With r2SCAN, we obtain for Pt7Al (Fm-3m) (+3% uniaxial strain along [111]) a volume of 15 Å³ per atom. With MACE-MPA-0 (machine-learned potential), we obtain for monoclinic HfTi2VN4 (Cm) a formation energy of -1.6 eV per atom. Calculations on Ta5Cr2 (R-3m) with PET-OMat-S (machine-learned potential) (remark: without LO-TO splitting) yield a highest zone-center phonon of 239 cm⁻¹. Calculations on monoclinic Ge2H4O2SSe (Pc) with PBEsol yield a hole mass (harmonic mean over directions) of 1.231 m_e. Calculations on rhombohedral ordered In0.5Ga2.5BP4 (R3m) with PET-OMAD-S (machine-learned potential) yield a volume of 18 Å³ per atom. Calculations on tetragonal trinickel phosphide (+2.4% uniaxial strain along [001], other dimensions held) with LDA yield a density of states within about 0.4 eV of the Fermi level of 0.675 states/eV per atom. With HSE06+D3, we obtain for orthorhombic carbon dioxide (CO2) (Pbcn) (at 8 GPa) a theoretical smallest direct gap of 8.769 eV. Calculations on cubic AlLiF6 (Fm-3m) with r2SCAN (remark: doubtful: a missing or small moment may come from starting with too little spin, or none) yield a density of states within about 0.2 eV of the Fermi level of 1.247 states/eV per atom. With r2SCAN, we obtain for Mg2HgZnS4 (Cm) (+3% biaxial strain in the (010) plane) a volume of 23 Å³ per atom. With LDA, we obtain for triclinic C20H16Br2 (P-1) (at 4.5 GPa) a theoretical smallest direct gap of 3.117 eV. With SCAN+rVV10, we obtain for Pt2Zn (Fd-3m) a density of states within about 0.2 eV of the Fermi level of 0.934 states/eV per atom. Calculations on C12H4Cl4S4 (P21/c) with DD-RSH-CAM yield a theoretical band gap of 4.5 eV. With PBEsol, we obtain for hexagonal W4AuGeC2 (P-6m2) a formation energy of 0.1 eV per atom. With MS1, we obtain for tetragonal ordered NaZnSb0.5As0.5 (P-4m2) a volume of 22 Å³ per atom. Calculations on monoclinic La5YSb6 (C2/m) with r2SCAN yield a density of states within about 0.4 eV of the Fermi level of 0.119 states/eV per atom. Experiment gives In2O3 (cubic, Ia-3) a density of 7.18 g/cm³ (298 K). Calculations on orthorhombic diindium trioxide (In2O3) (Pbca) with r2SCAN yield a lattice constant a of 5.515 Å, a lattice constant b of 5.700 Å, a lattice constant c of 15.95 Å, a density of 7.356 g/cm³ and a mean distance to the nearest neighbour of 2.128 Å. With SOGGA11, we obtain for GaBr2 (C2/m) an onset of strong absorption (10 per μm) of 3.446 eV, a reflectance at 589 nm of 12.50 %, a refractive index at 589 nm of 2.094, an extinction coefficient at 589 nm of 0.000, a refractive index at 193 nm of 2.030 and an extinction coefficient at 193 nm of 1.003. Calculations on MoAl2 (I4/mmm) with LDA yield a lowest optical phonon at the zone centre (negative if imaginary) of 250.2 cm⁻¹. With r2SCAN, we obtain for BAlPSb (I212121) a volume of 19 Å³ per atom. Calculations on triclinic Sr2BiSbO2S3 (P-1) (P-1 order with 80% unlike pairs) with MACE-MPA-0 (machine-learned potential) yield a shear modulus (Hill average) of 13.75 GPa, a Young's modulus (Hill average) of 37.00 GPa, a highest zone-centre vibration of the computed cell of 607.2 cm⁻¹, an energy relative to the Cm order of 1.398 meV/atom, a Poisson's ratio (Hill average) of 0.346 and a longitudinal speed of sound in a polycrystal of 3.385 km/s. With r2SCAN, we obtain for rhombohedral Zr2Au2C (R-3m) (on the lattice of Ti2Au2C) a mean distance to the nearest neighbour of 2.415 Å and a mean distance from the Zr site to its 3 nearest neighbours of 2.194 Å. With PET-MAD-S 1.6 (machine-learned potential), we obtain for triclinic Ta4Nb7 (P-1) a bulk modulus of 114 GPa. Calculations on tetragonal Mg4ZrTaFe2Rh8 (I4/mmm) with LDA yield a largest spin moment on one atom of 3.126 μB. In the lab, unstrained PbSnO3 (Fd-3m) shows a band gap of 2.8 eV (powder, UV-vis diffuse reflectance). Calculations on tetragonal lead metastannate (PbSnO3) (I4/mcm) (-0.75% biaxial strain in the (001) plane) with PBEsol yield a theoretical band gap of 1.6 eV. Calculations on tetragonal La4AsS7 (P-4m2) with SevenNet-0 (machine-learned potential) yield a lowest optical phonon at the zone centre (negative if imaginary) of -74.70 cm⁻¹. Calculations on monoclinic C4H4N8 (P21/c) (at 6 GPa) with TASK yield an electron effective mass of 1.31 electron masses. With rVV10, we obtain for tetragonal LaRuAuGa2 (P4/nmm) a density of states within about 0.2 eV of the Fermi level of 0.803 states/eV per atom. With SevenNet-l3i5 (machine-learned potential), we obtain for NaLi2CrF6 (R-3) a bulk modulus of 52 GPa. With r2SCAN, we obtain for TiNb5NiPt (Pmm2) a density of states within about 0.2 eV of the Fermi level of 0.764 states/eV per atom. Calculations on rhombohedral TiW2Mo4Al (R-3m) (R-3m order with 50% unlike pairs) with rMS-RPBEl yield a density of states within about 0.4 eV of the Fermi level of 0.888 states/eV per atom. With evGW@r2SCAN, we obtain for monoclinic Ga2AlPSe3 (Cm) a theoretical smallest direct gap of 2.260 eV. With MACE-MPA-0 (machine-learned potential), we obtain for trigonal TiCo2NiSi5 (P3m1) a volume of 14 Å³ per atom.